Task: estimate the r2SCAN+SOC result for K2AuBr2Cl2 (Cmmm) (remark: doubtful: a missing or small moment may come from starting with too little spin, or none).
Answer: electronic DOS in a window of about ±0.4 eV centered on the Fermi energy 0.330 states/eV per atom

Q: What does r2SCAN give for Bi3GaIn2Cd3S3 (No. 8)?
A: The electronic DOS in a window of about ±0.4 eV centered on the Fermi energy is 0.066 states/eV per atom.

Task: estimate the r2SCAN+D3(BJ)-ATM result for RuCuW4Ta4 (No. 65).
Answer: electronic DOS in a window of about ±0.4 eV centered on the Fermi energy 0.572 states/eV per atom

Task: estimate the HSE06 result for Ca4TaNbP6 (C2).
Answer: electronic DOS in a window of about ±0.4 eV centered on the Fermi energy 0.086 states/eV per atom

Task: estimate the MS1 result for Bi3Sc4Te (No. 65).
Answer: electronic DOS in a window of about ±0.4 eV centered on the Fermi energy 0.367 states/eV per atom

Q: What does rev-vdW-DF2 give for Sb2Ga3BP6 (No. 25)?
A: The electronic DOS in a window of about ±0.4 eV centered on the Fermi energy is 0.148 states/eV per atom.

Task: estimate the mTASK result for Pd4NiCoFe2P4 (No. 121) (under +6.75% shear between [100] and [001]).
Answer: electronic DOS in a window of about ±0.4 eV centered on the Fermi energy 0.318 states/eV per atom

Q: What does rSCAN give for GaAlFe6Si4 (No. 139) (uniaxial strain ε = +1.5% along [001])?
A: The electronic DOS in a window of about ±0.4 eV centered on the Fermi energy is 0.572 states/eV per atom.

Task: estimate the LDA result for In5AlNi2Co4 (No. 139).
Answer: electronic DOS in a window of about ±0.4 eV centered on the Fermi energy 0.687 states/eV per atom

Task: estimate the r2SCAN+SOC result for Hf4Sn2Bi3Sb3 (Fmm2).
Answer: electronic DOS in a window of about ±0.4 eV centered on the Fermi energy 0.362 states/eV per atom and alloy formation enthalpy from the P-4m2 parent compounds Hf2SnSb3 and Hf2SnBi3 33.20 meV per atom

Task: estimate the HISS result for MgTiPd2 (Immm).
Answer: electronic DOS in a window of about ±0.4 eV centered on the Fermi energy 0.575 states/eV per atom

Q: What does HSE06+D3(BJ) give for ZrNb4S9Te (No. 156)?
A: The electronic DOS in a window of about ±0.4 eV centered on the Fermi energy is 0.406 states/eV per atom, the polycrystalline shear modulus in the Voigt-Reuss-Hill approximation is 40.27 GPa, the Young's modulus E in the Hill approximation is 97.17 GPa, the C11 is 163.2 GPa, the C12 is 43.03 GPa and the C13 is 14.06 GPa.

Task: estimate the HISS result for Sn2AuBaGe (No. 107).
Answer: electronic DOS in a window of about ±0.4 eV centered on the Fermi energy 0.203 states/eV per atom and highest phonon frequency at q = 0 for the cell used in the calculation 202.4 cm^-1

Task: estimate the HISS result for Rh3SmB (No. 221).
Answer: electronic DOS in a window of about ±0.4 eV centered on the Fermi energy 0.921 states/eV per atom, DOS spin polarization near EF 93.97 % and largest local magnetic moment (spin contribution) 5.254 Bohr magnetons

Q: What does r2SCAN give for PdTaNbS4Se2 (Cm)?
A: The electronic DOS in a window of about ±0.4 eV centered on the Fermi energy is 0.152 states/eV per atom.

Task: estimate the LDA result for Pt4Nb3Ta (No. 42).
Answer: electronic DOS in a window of about ±0.4 eV centered on the Fermi energy 0.812 states/eV per atom

When unstrained Mn3N2 (I4/mmm) is measured, the ordered moment is 3.4 μB (for Mn, 11 K, neutron powder diffraction).
Task: estimate the HSE06 result for eta-manganese(II) nitride (+3% (001) biaxial strain, out-of-plane dimension fixed).
Answer: electronic DOS in a window of about ±0.4 eV centered on the Fermi energy 0.147 states/eV per atom, highest phonon frequency at q = 0 for the cell used in the calculation 651.5 cm^-1, largest local magnetic moment (spin contribution) 3.992 Bohr magnetons, strain energy 18.81 meV per atom and average of the two in-plane principal stresses (tension taken as positive) 7.933 GPa

Task: estimate the HSE06 result for TaNb2V3Mn6 (Cmmm).
Answer: electronic DOS in a window of about ±0.4 eV centered on the Fermi energy 0.220 states/eV per atom and highest phonon frequency at q = 0 for the cell used in the calculation 370.0 cm^-1

Task: estimate the HSE06 result for Pd2Zr3Hf (No. 99).
Answer: electronic DOS in a window of about ±0.4 eV centered on the Fermi energy 0.546 states/eV per atom

Task: estimate the PBEsol result for Hf3ZnCd2Ga6 (C2/m).
Answer: electronic DOS in a window of about ±0.4 eV centered on the Fermi energy 0.306 states/eV per atom, polycrystalline shear modulus in the Voigt-Reuss-Hill approximation 57.14 GPa, Young's modulus E in the Hill approximation 145.9 GPa, highest phonon frequency at q = 0 for the cell used in the calculation 205.0 cm^-1, alloy formation enthalpy from the P4/mmm parent compounds HfZnGa2 and HfCdGa2 7.611 meV per atom and VRH Poisson's ratio 0.277

Task: estimate the r2SCAN+rVV10 result for CuNi2 (No. 164).
Answer: electronic DOS in a window of about ±0.4 eV centered on the Fermi energy 0.972 states/eV per atom, DOS spin polarization near EF -66.42 % and largest local magnetic moment (spin contribution) 0.694 Bohr magnetons

Task: estimate the PBEsol result for Pd2Co2Sr3BaN2 (No. 69).
Answer: electronic DOS in a window of about ±0.4 eV centered on the Fermi energy 0.467 states/eV per atom, polycrystalline shear modulus in the Voigt-Reuss-Hill approximation 36.12 GPa, Young's modulus E in the Hill approximation 93.39 GPa, highest phonon frequency at q = 0 for the cell used in the calculation 867.8 cm^-1, VRH Poisson's ratio 0.293 and isotropic aggregate VP 4.445 km s⁻¹

Task: estimate the rMGGAC result for Pt3Se4Te2 (No. 12).
Answer: electronic DOS in a window of about ±0.4 eV centered on the Fermi energy 0.257 states/eV per atom

Q: What does r2SCAN give for Zr2TiHfN (No. 47)?
A: The electronic DOS in a window of about ±0.4 eV centered on the Fermi energy is 0.866 states/eV per atom and the alloy formation enthalpy from the P4/mmm parent compounds Hf2Zr2N and Ti2Zr2N is -2.831 meV per atom.

Q: What does HISS+SOC give for Zn4Rh2ScLa5 (No. 107)?
A: The electronic DOS in a window of about ±0.4 eV centered on the Fermi energy is 0.646 states/eV per atom.

Task: estimate the r2SCAN result for Al3N2P (No. 156) (under +4.5% shear between [0001] and [11-20]).
Answer: electronic DOS in a window of about ±0.4 eV centered on the Fermi energy 0.035 states/eV per atom, strain energy 5.774 meV per atom and shear stress τ 3.097 GPa

Task: estimate the PBEsol result for CoAl5Ta2 (No. 65) (remark: not the ground state).
Answer: electronic DOS in a window of about ±0.4 eV centered on the Fermi energy 0.691 states/eV per atom, DOS spin polarization near EF -12.70 %, polycrystalline shear modulus in the Voigt-Reuss-Hill approximation 79.12 GPa, Young's modulus E in the Hill approximation 200.5 GPa, highest phonon frequency at q = 0 for the cell used in the calculation 380.1 cm^-1 and largest local magnetic moment (spin contribution) 1.630 Bohr magnetons

Q: What does LAK give for TaPd3 (R-3m)?
A: The electronic DOS in a window of about ±0.4 eV centered on the Fermi energy is 1.288 states/eV per atom.

Task: estimate the MS-B86bl result for beta-tungsten.
Answer: electronic DOS in a window of about ±0.4 eV centered on the Fermi energy 0.422 states/eV per atom

Q: What does LDA give for RuNi3Zn2Ca4 (No. 8)?
A: The electronic DOS in a window of about ±0.4 eV centered on the Fermi energy is 0.632 states/eV per atom.

Q: What does AM05 give for CaLaAlGaSi2 (C2/m)?
A: The electronic DOS in a window of about ±0.4 eV centered on the Fermi energy is 0.434 states/eV per atom.

Q: What does HSE06 give for MoTa2Ti2 (No. 2)?
A: The electronic DOS in a window of about ±0.4 eV centered on the Fermi energy is 0.883 states/eV per atom.